At the PBEsol level, a neutral interstitial oxygen atom in Nb₂PtSi₂ (C2/m) (30-atom cell, chemical potentials of the pure elements) shows a formation energy of -1.68 eV.
According to vdW-DF3-opt1, Zn₈SSeTe₆ (Pmm2) has a computed largest gap near EF of 0.846 eV and a computed occupied-unoccupied gap of 0.846 eV.
At the EV93 level, the neutral gallium vacancy in BaCa₂Zn₂Ga₂ (R-3m) (supercell size: 28 atoms) (remark: doubtful: the average over energy may be far from the value at the Fermi level itself, and can even change the other way) shows a D(E) averaged from about 0.4 eV below to about 0.4 eV above EF of 0.501 states/eV per atom.
At the SevenNet-l3i5+D3(BJ) (machine-learned potential) level, the (0001) surface plane of alpha-Ga₂O₃ (d_slab = 9.0 Å) shows an E_surf of 1.21 J/m².
At the r2SCAN+rVV10 level, CrCuAl₂ (P4/mmm) shows a D(E) averaged from about 0.4 eV below to about 0.4 eV above EF of 0.454 states/eV per atom, a spin polarization near EF of 14.68 % and a largest on-site spin moment of 2.619 μB.
At the r2SCAN level, Nb₅Fe (Cmmm) shows a D(E) averaged from about 0.2 eV below to about 0.2 eV above EF of 0.885 states/eV per atom, a spin polarization near EF of 5.01 % and a largest on-site spin moment of 1.808 μB.
At the PET-MAD-S 1.6 (machine-learned potential) level, tin replacing silicon (next to 6 Cu and 3 Mg) in MgCuSi (P31m) (on 1 of 9 sublattice sites) shows a substitutional energy of 0.14 eV.
According to r2SCAN, vanadium replacing niobium (14-fold site) in Ta₃Nb₄Fe (P4/mmm) (on 1 of 16 sublattice sites) (remark: doubtful: it includes the strain energy of another functional's geometry) has a substitutional energy of 0.14 eV.
At the r2SCAN+D4+SOC level, the (110) surface plane of La₃Cu₂Zn (P4/mmm) (d_slab = 10.3 Å) (remark: doubtful: it includes the strain energy of another functional's geometry) shows an E_surf of 0.91 J/m².
According to r2SCAN+D3(BJ), a neutral Cd-on-Na antisite (site 2 of 2) in Na2CdSnCl6 (R3) (30-atom cell) has a cell spin magnetic moment of 1 μB and a largest on-site spin moment of 0.416 μB.
According to r2SCAN, a neutral mercury-on-selenium antisite (next to 1 Hg and 3 Zn) in Hg₃ZnSe₂Te₂ (R3m) (supercell size: 32 atoms) has a mean radial displacement of the defect's first coordination shell (positive outward) of 0.215 Å and a largest displacement of a host atom of 0.488 Å.
According to LDA, Ir₅Rh₃ (P4/mmm) has a D(E) averaged from about 0.4 eV below to about 0.4 eV above EF of 1.114 states/eV per atom.
According to HSE06, ZrS2 (Fd-3m) has a computed band gap of 1.24 eV. Experimentally, ZrS2 (1T, P-3m1) has a band gap of 1.7 eV.
At the PBEsol level, HgGaAlS₃Se (P1) shows a volume per atom of 22.9 Å3/atom.
At the PBEsol level, the (110) surface plane of LiScPdSn (F-43m) (d_slab = 6.8 Å) shows an E_surf of 1.30 J/m².
At the PBEsol level, a neutral chlorine self-interstitial in Cs₃MnCl₅ (I4/mcm) (supercell size: 36 atoms) shows a cell spin magnetic moment of 19 μB and a largest on-site spin moment of 4.194 μB.
According to PBEsol, Hf₅MoFe₄ (P4/mmm) has a lowest optical phonon frequency at Γ (imaginary shown as negative) of 45.16 cm^-1.
At the r2SCAN level, a neutral Mg vacancy in MgHgSe2 (I-42d) (32-atom cell, from the pure elements) shows a formation energy of 5.10 eV.
At the HSE06 level, the (110) surface plane of IrNi₅Zn₄ (P4/mmm) (d_slab = 5.6 Å) shows a vacuum work function of 4.58 eV.
According to HSE06, nickel replacing germanium in Ti₅Ge₃ (P6₃/mcm) (on 1 of 12 sublattice sites) has a D(E) averaged from about 0.4 eV below to about 0.4 eV above EF of 0.460 states/eV per atom.
According to SevenNet-l3i5 (machine-learned potential), LaRh₃B₂ (P6/mmm) has a volume per atom of 13.9 Å3/atom. When it is measured, the volume is 13.63 Å³/atom (diffraction).
According to HSE06, chalcopyrite CuGaTe₂ (I-42d) has a computed largest gap near EF of 1.400 eV and a computed occupied-unoccupied gap of 1.400 eV. As measured, CuGaTe2 (I-42d) has a band gap of 1.23 eV (chalcopyrite).
According to r2SCAN, the (110) surface of Ti5Ru4Rh (P4/mmm) (4.3 Å film) has a D(E) averaged from about 0.2 eV below to about 0.2 eV above EF of 0.636 states/eV per atom.
At the HSE03 level, a sheet of NdBr3 (Cmcm) (1 layer) shows a computed band gap of 2.49 eV.